Simulation summary

| compound | space group | theory | remark | average volume per atom [Å³ per atom] | measured |
|---|---|---|---|---|---|
| Mo3PtS4Te4 | R3m | PET-MAD-S 1.6 (machine-learned potential) | - | 22.3 | - |
| LiTl2GaF6 | P-3m1, no. 164 | GGA-PBEsol | - | 15.1 | - |
| Sc4Zn6SiGe | Fmm2, no. 42 | vdW-DF3-opt2 | - | 16.6 | - |
| SrPb2O2BrCl | P-1 | r²SCAN+rVV10 | - | 24.7 | - |
| Nb4AlB | P4/mcc, no. 124 | r²SCAN+rVV10 | - | 15.5 | - |
| YAgSe2 | P2/m, no. 10 | GGA-PBEsol | - | 25.1 | - |
| CdZn5Se4Te2 | P31m, no. 157 | SevenNet-l3i5 (machine-learned potential) | - | 26.6 | - |
| Hf4TeS | Amm2, no. 38 | PET-OMat-S (machine-learned potential) | - | 21.5 | - |
| MgAs2O6 | P-31m, no. 162 | GGA-PBEsol | - | 10.1 | - |
| Mg4Cd6Se3STe6 | C2, no. 5 | HSE | - | 31.6 | - |
| Ta2Mo5 | I4/mmm, no. 139 | PET-MAD-S 1.6 (machine-learned potential) | - | 16.3 | - |
| Pt4CuAg3Bi8 | P-3m1, no. 164 | r²SCAN | - | 24.0 | - |
| MoPd2Au2 | P-3m1, no. 164 | GGA-PBEsol | - | 15.7 | - |
| TiW3 | R-3m, no. 166 | PET-MAD-S 1.6 (machine-learned potential) | - | 16.0 | - |
| Nb8Co | I4/mmm, no. 139 | r²SCAN | - | 17.1 | - |
| Ge2N2S | Cmc21, no. 36 | LDA | - | 15.4 | - |
| gallium(II) selenide (GaSe) | Fm-3m, no. 225 | GGA-PBEsol | - | 20.0 | GaSe (P63/mmc): volume = 24.13 Å³/atom (diffraction) |
| Cu6AsPS4Se4 | Amm2 | SOGGA | - | 18.6 | - |
| CdSnAsSb | Cc, no. 9 | r²SCAN | - | 31.5 | - |
| Zn3Al3As2PS3 | Cm, no. 8 | r²SCAN | - | 20.8 | - |
| CaIrGa6 | P4/mmm, no. 123 | GGA-PBEsol | - | 18.7 | - |
| NiZnAl4 | I41/amd | r²SCAN | - | 16.0 | - |
| NaAgF2 | C2/m, no. 12 | r²SCAN+D4 | - | 14.7 | - |
| NaOsOCl4 | C2/m, no. 12 | rev-vdW-DF2 | - | 20.8 | - |
| Ba4SeSTe2 | Pmm2 | SCAN | - | 39.2 | - |
| Nb2Au3 | I4/mmm | GGA-PBEsol | - | 17.0 | - |
| Zr3C2O | C2/m, no. 12 | r²SCAN | - | 12.8 | - |
| CrFeIr6 | Pmma | GGA-PBEsol | not the ground state | 13.5 | - |
| Zn3CdSe4 | Amm2, no. 38 | Stillinger-Weber (force field) | - | 26.4 | - |
| Cu2SnSeTe2 | Cmc21, no. 36 | r²SCAN | - | 26.9 | - |
| Sr2PdCuAs4 | Amm2, no. 38 | GGA-PBEsol | - | 21.0 | - |
| LaYSc2O6 | Pmn21, no. 31 | MACE-MPA-0 (machine-learned potential) | - | 13.0 | - |